DFT results

[DFT-r2SCAN] MgLa3LiO6 in R-3c, #167: heat of formation = -3.3 eV/atom
[r2SCAN+rVV10] scrutinyite-type stannic oxide: density = 7.08 g cm⁻³, energy relative to competing phases = 13 meV/atom, crystal binding energy relative to isolated atoms = 4.99 eV/atom; vs experiment: SnO2 (cassiterite, P42/mnm): density 7 g/cm³ (synthetic); SnO2 (rutile, P42/mnm): cohesive energy 330 kcal/mol
[r2SCAN+rVV10] Ag2Pt3TiSe6 in P-3m1, (0001) surface: electron work function = 4.8 eV
[DFT-r2SCAN] Ni2RuRe3O11F in Cm: largest atom-resolved magnetic moment = 1.49 μB, Js = 0.12 T, unsigned degree of spin polarisation at EF = 100 %, FM stabilisation energy against the most favourable competing order = 7 meV per magnetic atom
[r2SCAN+rVV10] InNHF (1 0 0) surface in P212121, #19: ionization potential (semilocal DFT) = 6.92 eV, electron affinity (semilocal DFT) = 4.41 eV
[PET-MAD, on structures that it relaxed and DFT didn't] MoSnO3 (0001) surface in R-3, #148 (remark: on (0001), next to Sn): MLIP activation barrier Ea for H2 dissociation from the gas phase at MLIP-optimized geometries = 1.64 eV, H2 dissociation barrier from the adsorbed state, with energies and relaxed structures from a machine-learned interatomic potential = 1.76 eV, transition-state energy for H2 dissociation (MLIP energies and geometries) = 1.64 eV, MLIP energy of adjacent coadsorbed H2 fragments (MLIP-relaxed structures) = 1.22 eV
[DFT-r2SCAN] Hf9N10H2 in P-1: G = 150 GPa, Young's modulus E = 371 GPa
[r2SCAN+U+rVV10] Li2Co3O6 in P-3m1: net magnetic moment μ = 0.0 μB per atom
[rev-vdW-DF2] 1T-niobium diselenide: atomic volume = 22 Å³ per atom; vs experiment: NbSe2 (P-6m2): volume 21.56 Å³/atom (diffraction)
[DFT-r2SCAN] Y2Ca6O9 in P-3m1, #164: net magnetic moment μ = 0.0 μB per atom
[r2SCAN+rVV10] ordered Ga0.8Al0.2N in P-4m2, #115 (remark: without LO-TO splitting): maximum zone-center phonon frequency (no LO-TO splitting) = 825 cm⁻¹
[r2SCAN+rVV10] AuSr16Tl15Br32Cl16 in Cmm2, #35: density = 4.87 g cm⁻³, energy relative to competing phases = 64 meV/atom, crystal binding energy relative to isolated atoms = 3.66 eV/atom